{"formula": "Ba2LaRuO6", "sg": "P-1, triclinic", "xc": "B3PW91", "remark": "not the ground state", "largest spin moment on one atom [μB]": 2.156, "lab value": "ordered moment = 1.96 μB (powder, for Ru, neutron diffraction)"}
{"formula": "CaVBr5Cl", "sg": "P1, triclinic", "xc": "r2SCANh", "largest spin moment on one atom [μB]": 1.076}
{"formula": "Ra2LaRuO6", "sg": "Fm-3m", "xc": "DFT-HSE06", "remark": "not the ground state; doubtful: two programs disagree under PBEsol", "largest spin moment on one atom [μB]": 1.880}
{"formula": "CaInVF6", "sg": "P312", "case": "-2.25% uniaxial strain along [0001], other dimensions held", "xc": "DFT-PBEsol", "largest spin moment on one atom [μB]": 1.605, "energy relative to the unstrained cell [meV/atom]": 0.817, "uniaxial stress, positive in tension [GPa]": -0.682}
{"formula": "CuSiO3", "sg": "Pmma, orthorhombic", "case": "+1.5% strain applied along the [010] axis", "xc": "PBEsol+SOC", "remark": "not the ground state", "largest spin moment on one atom [μB]": 0.636, "largest orbital moment on one atom, in size [μB]": 0.066}
{"formula": "InGeCrF6", "sg": "P3, trigonal", "case": "+1.5% strain applied along the [11-20] axis", "xc": "r2SCAN+rVV10", "remark": "doubtful", "largest spin moment on one atom [μB]": 2.513, "energy relative to the unstrained cell [meV/atom]": 0.558, "uniaxial stress, positive in tension [GPa]": 0.748}
{"formula": "DyRuSi3", "sg": "I4mm, tetragonal", "xc": "DFT-PBEsol", "largest spin moment on one atom [μB]": 4.735}
{"formula": "CrPb3SeTe3", "sg": "R3m, rhombohedral", "xc": "DFT-HSE06", "largest spin moment on one atom [μB]": 3.911}
{"formula": "CsOsF6", "sg": "R-3", "case": "+3% uniaxial strain along [1-100]", "xc": "DFT-r2SCAN", "largest spin moment on one atom [μB]": 1.675, "energy relative to the unstrained cell [meV/atom]": 1.133, "uniaxial stress, positive in tension [GPa]": 0.637}
{"formula": "Ba2CrVSO5", "sg": "I4mm, tetragonal", "case": "lattice parameters set to Ba2CrNbSO5 values", "xc": "WC", "largest spin moment on one atom [μB]": 2.693}
{"formula": "Ba2SrMn2O8", "sg": "R-3m, rhombohedral", "case": "(0001) in-plane biaxial strain of +0.75%", "xc": "DFT-PBEsol", "largest spin moment on one atom [μB]": 1.437, "energy relative to the unstrained cell [meV/atom]": 0.652, "mean in-plane stress, positive in tension [GPa]": 0.937}
{"formula": "Mn5S4Se", "sg": "Cm", "case": "on the lattice of Cd5S4Se", "xc": "DFT-HSE06", "largest spin moment on one atom [μB]": 4.641}